DFT results

WC gives tin carbide (SnC) (#186) (-1.5% uniaxial deformation along [1-100]) an atomic volume of 16.2 Å³/atom. LDA predicts that NbMoSe2Te2 (#187) has an atomic volume of 22.0 Å³/atom. PBEsol gives Ga2NP (#6) an atomic volume of 15.4 Å³/atom. PBE gives Cd4TeSe3 (#215) an atomic volume of 31.1 Å³/atom. PBEsol predicts that hexagonal nickel antimonide has an atomic volume of 16.8 Å³/atom. Measurements on it find a volume of 17.28 Å³/atom (diffraction). rVV10 predicts that Sc2Ge2Se2S3 (#156) ((0001) in-plane biaxial strain of -0.5%) has an atomic volume of 22.4 Å³/atom. SevenNet-l3i5 (machine-learned potential) gives LiAlS2 (P3m1) an atomic volume of 21.3 Å³/atom. PBEsol gives anti-La2O3-type Mg3Sb2 ((0001) in-plane biaxial strain of -2.25%) an atomic volume of 24.9 Å³/atom. In the lab, unstrained Mg3Sb2 (P-3m1) shows a volume of 26.18 Å³/atom (diffraction). rev-vdW-DF2 predicts that potassium sodium chloride (KNaCl2) (#164) ((0001) in-plane biaxial strain of +0.75%) has an atomic volume of 26.6 Å³/atom. PET-OMat-S (machine-learned potential) predicts that tantalum phosphide (TaP) (#187) ((11-20) in-plane biaxial strain of -1.5%) has an atomic volume of 15.7 Å³/atom. PBEsol predicts that Li3SbAs2Cl2 (#42) (at 3 GPa) has an atomic volume of 18.4 Å³/atom. r²SCAN gives HfCoGe2Si2 (R3m) an atomic volume of 16.1 Å³/atom.